Computed values

- C6H12N2PdS4 (P-1), -2% biaxial strain in the (100) plane: DSH calculated band gap E_g 4.87 eV
- Ag2Mo2O7 (P-1): r²SCAN+rVV10 calculated band gap E_g 1.69 eV; vs lab value: band gap 2.63 eV (diffuse reflectance)
- Cd2Zn3Se5 (I-4m2), +1.2% biaxial strain in the (001) plane: RS-DDH calculated band gap E_g 1.89 eV
- indium bromide InBr₃, sheet: PBEsol calculated band gap E_g 3.03 eV
- Al₅In₂As₄P₃ (R3m): HSE06 calculated band gap E_g 1.44 eV
- strontium calcium ruthenium oxide Sr₂CaRuO₆ (I4/m), -1.6% biaxial strain in the (001) plane: PBEsol calculated band gap E_g 0.00 eV
- ordered PbCd₂Se₁.₅Te₁.₅ (Cm): GW (G0W0 from r²SCAN) calculated band gap E_g 1.55 eV
- wolframite-type MgWO4 (P2/c), +0.5% biaxial strain in the (001) plane: PBEsol calculated band gap E_g 3.30 eV; vs lab value: unstrained MgWO4 (P2/c): band gap 4.95 eV (77 K, excitation threshold of thermally stimulated luminescence)
- Lu4Te3S4 (C2/m): SCAN calculated band gap E_g 1.62 eV
- rubidium vanadium bromide RbVBr₆ (F4̄3m): HSE06 calculated band gap E_g 1.35 eV
- yttrium nickel sulfide YNiS₃ (Pnma): HSE06 calculated band gap E_g 0.00 eV
- Ga₆AsSb₅ (Pmm2): HSE06 calculated band gap E_g 0.69 eV
- barium scandium iridium oxide BaScIrO₆ (P312): r²SCAN calculated band gap E_g 0.00 eV
- Hf-Ni compound Hf₃Ni (I4/mmm): PBEsol calculated band gap E_g 0.00 eV
- C₈H₄As₂ (P2₁/c): rVV10 calculated band gap E_g 1.24 eV
- PtRu8 (I4/mmm), on the lattice of PtNi8: HSE06 calculated band gap E_g 0.00 eV